DFT results

Calculations on Ca1 In7 Mg1 Sr1 (#115) with BEEF-vdW yield a D(E) averaged from about 0.4 eV below to about 0.4 eV above EF of 0.341 states/eV per atom.
Calculations on Pb1 S1 (#38) with r2SCAN+rVV10 yield a cell volume per atom of 28.6 Å3/atom. When Pb1 S1 (Fm-3m) is measured, the volume is 26.06 Å³/atom (250 K, diffraction).
With HSE06 hybrid DFT, we obtain for Fe1 La2 Rh4 Sb3 (#115) a cell volume per atom of 20.7 Å3/atom.
Calculations on Au5 Mg3 Pd1 Zn3 (#44) with r2SCAN meta-GGA yield a first-shell Pd bond distance (max.) of 2.749 Å.
Calculations on Cd1 Se1 Te2 Zn2 (#156) (+0.75% uniaxial strain along [11-20]) with Stillinger-Weber (force field) yield a strain energy of 0.288 meV atom⁻¹ and a uniaxial stress (tension positive) of 0.421 GPa.
With MACE-MPA-0 (machine-learned potential), we obtain for Mg6SSe4Te (P3m1) a C44 of 15.33 GPa, a Poisson's ratio (Voigt–Reuss–Hill average) of 0.341, an aggregate compressional wave velocity VP of 4.655 km/s, an aggregate shear-wave velocity VS of 2.286 km/s and an elastic Debye temperature θD of 252.9 K.
With MACE-MPA-0 (machine-learned potential), we obtain for In1 Mg5 Ni1 (#123) a formation enthalpy of -0.08 eV/atom.
Calculations on ordered Hg0.5Cd0.5Se0.5Te0.5 (#156) with Stillinger-Weber (force field) yield a frequency of the lowest Γ-point optical mode (negative values denote imaginary frequencies) of 32.91 cm^-1.